Calculated properties

Calculations on Sn_Ga (6-fold site) in GaAlO₃ (gallium aluminum oxide) [#8] (25% Sn substitution) with PBE+D3(BJ) yield a calculated largest gap near EF of 2.314 eV and a calculated gap between the highest occupied and lowest unoccupied levels of 0.000 eV. In experiments on GaAlO3 (alloy, R-3c), the band gap is 6.45 eV (film, XPS energy-loss onset).
Calculations on zinc-blende GaP [F-43m] with HSE06@PBE yield a calculated largest gap near EF of 2.270 eV and a calculated gap between the highest occupied and lowest unoccupied levels of 2.270 eV. Experiment gives it a band gap of 2.25 eV (p-type).